DFT results

compound & symmetry & method & volume [A^3/atom] & measured \\
\hline
monoclinic ordered In$_{0.25}$Al$_{0.5}$Ga$_{0.25}$P$_{0.75}$Sb$_{0.25}$ & Pm & DFT-HSE06 & 23.7 & - \\
rhombohedral F12 Pb1 Pt2 Sr1 & R$\bar{3}$m & DFT-HSE06 & 13.8 & - \\
hexagonal N2 P1 Sn1 Ti4 & P$\bar{6}$m2 & DFT-r2SCAN & 13.3 & - \\
monoclinic Bi1 In1 La1 Se4 Tl1 & P2/m & DFT-r2SCAN & 31.1 & - \\
trigonal Al2 Ge3 La2 Pb1 & P3m1 & DFT (LDA) & 23.7 & - \\
CuAu-I-type NiMn & - & DFT-PBEsol & 11.8 & volume = 11.89 Å³/atom (diffraction) \\
ScTi3P2 & I4mm & PET-OMAD-S (machine-learned potential) & 15.2 & - \\
KRbCoF6 & F-43m & DFT-r2SCAN & 16.1 & - \\
cubic ordered MgTe$_{0.75}$Se$_{0.25}$ & Pm$\bar{3}$m & DFT-HSE06 & 24.7 & - \\
orthorhombic Ag1 Ge3 Hg2 Yb3 & Amm2 & DFT-r2SCAN & 21.7 & - \\
tetragonal Co1 P2 Ru1 Sc1 & I$\bar{4}$m2 & MACE-MPA-0 (machine-learned potential) & 13.7 & - \\
Hf6C5O & C2/m & DFT-r2SCAN & 12.4 & - \\